VF3 (vanadium(III) fluoride) (space group R-3c, No. 167), Hf on the vanadium site (Hf_V), 25% Hf | BLYP (remark: doubtful) | mean density of states in a window of roughly ±0.4 eV centred on EF: 0.454 states/eV per atom | spin polarization around the Fermi energy: 100 %
ilmenite-type sodium bismuthate, Hg on the Na site (HgNa), 1 in 6 | LAK (remark: doubtful: it includes the strain energy of another functional's geometry) | substitutional energy: 3.0 eV
TiZrCN (space group R3m), B substituting for C (next to 3 Ti and 3 Zr), 1 in 8 | PET-OMat-S (machine-learned potential) | substitutional energy: 1.0 eV
Rb2Hf2O5 (space group P4/mmm, No. 123), Sr on the Rb site (SrRb) (20-fold site), 1 in 8 | GGA-PBE (remark: doubtful) | calculated largest eigenvalue gap in the neighborhood of the Fermi level: 1.766 eV
Au2ZnSiO4 (space group P-3m1, No. 164), S on the O site (SO) (3-fold site), 1 in 16 | PBE+D3(BJ) (remark: doubtful) | mean density of states in a window of roughly ±0.4 eV centred on EF: 0.524 states/eV per atom
alpha-cristobalite silica (space group P41212, No. 92) | GGA-PBE | V/N: 15 Å3/atom [expt.: volume 14.11 Å³/atom (10 K, diffraction)]
L12 MnZn3 (space group Pm-3m, No. 221), (1 1 1) slab, 4.4 Å film | GGA-PBE (remark: not the ground state) | ⟨dNN⟩: 2.598 angstrom | slab thickness between the outermost nuclei: 2.629 angstrom | shortest interatomic distance: 2.596 angstrom
TiGeO4 (space group Pmn21, No. 31), (1 0 0) slab, 8.7 Å film | HSEsol | calculated band-gap energy: 3.8 eV
Ta2VN3 (space group P3), neutral Ta vacancy (site 4 of 4), 36-atom cell, from the pure elements | PET-OMAD-S (machine-learned potential) | E_f: 4.4 eV
GaP (gallium phosphide), (10-10) surface slab, about 10 Å thick, with Sb for the outermost P | rSCAN | work function φ: 3.9 eV
Zn4TeSe3 (space group P-43m, No. 215), S on the Te site (STe), 1 in 4 | GGA-PBEsol (remark: doubtful: it includes the strain energy of another functional's geometry) | substitutional energy: -0.9 eV
BiSb3Se3Te3 (space group Cm), neutral Bi-on-Se antisite (next to 3 Bi and 3 Sb), 30-atom cell, from the pure elements | r²SCAN+D3(BJ) | E_f: 1.9 eV
InGaS3 (space group Cc) | r²SCAN | average distance from Ga to its 4 nearest neighbors: 2.299 angstrom
B2 IrAl, Ga on the Al site (GaAl), 1 in 16 | LDA (remark: doubtful) | mean density of states in a window of roughly ±0.4 eV centred on EF: 0.272 states/eV per atom
ZrSnSe4 (space group P2/m, No. 10) | LDA | ΔEf: -0.8 eV atom⁻¹
NiAl (space group P213), (001) surface, 11.6 Å film | GGA-PBE | ⟨dNN⟩: 2.415 angstrom | slab thickness between the outermost nuclei: 9.972 angstrom | shortest interatomic distance: 2.373 angstrom
AgBiS2 (silver bismuth sulfide) (space group R-3m, No. 166), neutral S vacancy (VS), 28-atom cell | HSE06@PBE | calculated largest eigenvalue gap in the neighborhood of the Fermi level: 1.099 eV | calculated energy of the lowest unoccupied state relative to the highest occupied state: 1.099 eV [expt.: undoped AgBiS2 (cubic distorted rocksalt, Fm-3m): optical gap 0.9 eV (bulk)]
Si5C (space group I-4m2, No. 119), As on the C site (AsC), 1 in 5 | PET-OMat-S (machine-learned potential) | substitutional energy: -1.8 eV
fluorite-type cobalt disilicide, (1 1 1) slab, 15.3 Å film | r²SCAN+rVV10 | work function φ: 5.3 eV [expt.: CoSi2 (Fm-3m): work function 4.77 eV (photoemission in ultrahigh vacuum)]
C15 Au2Bi, Ag on the Bi site (AgBi), 1 in 8 | GGA-PBE (remark: doubtful) | mean density of states in a window of roughly ±0.4 eV centred on EF: 0.280 states/eV per atom
L12 HfRh3, (1 1 1) slab, 4.5 Å film | GGA-PBE | mean density of states in a window of roughly ±0.2 eV centred on EF: 1.229 states/eV per atom
CaMgGe (space group F-43m, No. 216) | r²SCAN | calculated lowest direct bandgap: 1.488 eV
LaTaO4 (space group P2/c), (010) surface, 5.7 Å film | r²SCAN | CBM depth below vacuum: 2.2 eV
GaAlN2 (space group P3m1, No. 156), (11-20) slab, 7.9 Å film | GGA-PBEsol | valence band maximum below the vacuum level: 5.8 eV
cubic sodium thioantimonate | r²SCAN | direction-averaged optical dielectric constant: 4.367 | orientationally averaged refractive index in the long-wavelength limit: 2.090 | birefringence Δn (ne − no): 0.000
rock-salt magnesium sulfide, (0 0 1) slab, 10.4 Å film | SCAN | calculated band-gap energy: 3.6 eV
antifluorite Mg2Ge (space group Fm-3m), neutral Mg vacancy, 24-atom cell, Ge-rich | WC (remark: doubtful) | E_f: 1.3 eV
AlBNP (space group P-6m2), Ti substituting for Al, under +1.5% of biaxial strain in the (0001) plane (on the ordered crystal's own axes), 25% Ti | PBE+D3(BJ) (remark: doubtful) | net spin magnetic moment per cell: 0.146 Bohr magnetons | largest local magnetic moment (spin contribution): 0.013 Bohr magnetons
InTeI (space group P21/c, No. 14) | r²SCAN+D3(BJ) | harmonic average of the effective mass of holes over crystal directions: 0.559 m_0
LiMg6MnO8 (space group P4/mmm, No. 123), neutral O vacancy (VO) (next to 4 Mg and 2 Mn), 32-atom cell | GGA-PBE | mean density of states in a window of roughly ±0.4 eV centred on EF: 0.032 states/eV per atom | spin polarization around the Fermi energy: 62.74 % | net spin magnetic moment per cell: 8 Bohr magnetons | largest local magnetic moment (spin contribution): 4.011 Bohr magnetons
HfTiN2 (space group P4/mmm, No. 123), C on the N site (CN) (next to 4 Hf and 2 Ti), under +2% of biaxial strain in the (001) plane, 1 in 16 | GGA-PBE (remark: doubtful: it includes the strain energy of another functional's geometry) | substitutional energy: 1.3 eV
Bi3SbSeSTe4, sheet | GGA-PBEsol (remark: doubtful) | valence band maximum below the vacuum level: 5.3 eV